HfZrCrN₃ [P3m1], with the lattice vectors of HfZrTiN₃ by RPBE => magnetic moment 0.4 μ_B/atom
MgCuMn₄O₈ [F4̄3m] by GGA-PBEsol => magnetic moment 0.6 μ_B/atom
Mn₂FeCo [P4mm], ε_biax = -1.5% in the (110) plane by GGA-PBE => magnetic moment 1.7 μ_B/atom
Mn₃Fe₃O₈ [R3̄m] by HSE06 hybrid DFT (remark: not the ground state) => magnetic moment 2.0 μ_B/atom
V₂OsO₆ [P4₂/mnm] by r2SCAN meta-GGA => magnetic moment 0.5 μ_B/atom
Gd₆Rh₁₂PdHg₄ [Im3̄m] by PBE+U => magnetic moment 1.9 μ_B/atom
spinel CdCr2Se4 [Fd-3m] by GGA-PBE => magnetic moment 0.9 μ_B/atom; vs experimental value: net moment = 0.857 μB/atom (at a low temperature, by SQUID magnetometry, on a polycrystal)
H₄CoO₂BrCl [Cm], AFM, alternating (110) planes by LDA+U => magnetic moment 0.0 μ_B/atom
SrNiOS [Pmmm] by r2SCAN meta-GGA (remark: doubtful) => magnetic moment 0.3 μ_B/atom
IrCoNiAl3 [P3m1] by GGA-PBEsol => magnetic moment 0.1 μ_B/atom
CaCu5-type lanthanum pentanickel, ε_biax = +1.6% in the (0001) plane by r2SCAN meta-GGA => magnetic moment 0.3 μ_B/atom
Fe₂CoNi [P4/mmm] by r2SCAN meta-GGA => magnetic moment 2.1 μ_B/atom